Simulation summary

LiMgTiTaO6 (space group R3) by r²SCAN -> atomic volume 10.4 Å^3/atom
AlTaO₄ (space group Cmmm) by r²SCAN -> atomic volume 10.3 Å^3/atom; vs experiment: AlTaO4 (C2/m): volume 11.73 Å³/atom (diffraction)
YPd₅Hg₄ (space group I4/mmm) by r²SCAN -> atomic volume 19.2 Å^3/atom
Sc3Hf2N5 (space group C2/m) by r²SCAN -> atomic volume 11.4 Å^3/atom